Cu2NiSn in Amm2 by DFT (PBE) → density of states N(E) averaged over approximately E_F ± 0.2 eV 0.432 states/eV per atom
TiGe in Fm-3m by DFT (PBE) → density of states N(E) averaged over approximately E_F ± 0.2 eV 0.320 states/eV per atom, ⟨v_F⟩ 3.497 10⁵ m/s, Voigt–Reuss–Hill shear modulus 26.98 GPa, Hill-averaged Young's modulus 74.83 GPa, elastic stiffness c11 246.6 GPa, elastic stiffness c12 41.75 GPa
PbSi2CGe2 in Imm2 by optB86b-vdW → calculated bandgap 0.0 eV
Zn3SiO5 in P4/nmm, -0.5% biaxial strain in the (001) plane by DFT-LDA → electron effective mass 0.28 m₀
wurtzite magnesium oxide in P6_3mc by r2SCAN meta-GGA → energy difference ΔE vs. the rock salt (B1) structure 114.1 meV atom⁻¹
CdGe2HfO5 in P3m1 by HSE06@PBE → calculated E_g^dir 1.543 eV
Li2BiAsF12 in P-1, +1.6% (001) biaxial strain by SevenNet-l3i5 (machine-learned potential) → energy difference ΔE with respect to the unstrained lattice 0.820 meV atom⁻¹, mean in-plane stress σ_∥ (positive = tensile) 0.572 GPa
TiWO5 in I4mm by PW91 (remark: doubtful) → harmonic average of the effective mass of holes over crystal directions 1.446 m₀
scandia in R-3c, uniaxial [1-100] strain of -2% by DFT (PBEsol) → mean atomic volume 11 Å3/atom [measured: unstrained Sc2O3 (Ia-3): volume 11.96 Å³/atom (diffraction)]
Nb2S3Se, sheet by DFT-LDA (remark: doubtful) → work function 6.1 eV
PbSi2C2Sn in P3m1 by DFT-LDA (remark: doubtful: it includes the strain energy of another functional's geometry) → enthalpy of formation 0.1 eV/atom
LiNbS3 in R3c, -4.5% (0001) biaxial strain by r2SCAN meta-GGA → harmonic average of the effective mass of holes over crystal directions 0.616 m₀, energy difference ΔE with respect to the unstrained lattice 25.36 meV atom⁻¹, mean in-plane stress σ_∥ (positive = tensile) -4.856 GPa